AlN (space group F-43m) (+1.12% shear strain between [110] and [001]) was studied in AM05, where its theoretical minimum direct energy gap equals 4.084 eV. Measurements on AlN (F-43m) find a smallest direct gap of 5.93 eV (film, spectroscopic ellipsometry).